When Pt2Si [I4/mmm] is calculated with r2SCAN+D3(BJ)-ATM+SOC, the volume is 15.3 Å³ per atom. Measurements on it find a volume of 15.49 Å³/atom (diffraction).

We ran PET-OMat-S (machine-learned potential) on BaYCu₂Ga₂ [P3̄m1] (ε_[11̄00] = +1.2%, uniaxial) and found that its volume is 23.2 Å³ per atom.

We ran DFT (PBEsol) on HfTiAg [I4mm] and found that its volume is 18.2 Å³ per atom.

When Zr₃S₃Se₂Te [P3m1] (+0.8% (0001) biaxial strain) is calculated with rev-vdW-DF2, the volume is 24.7 Å³ per atom.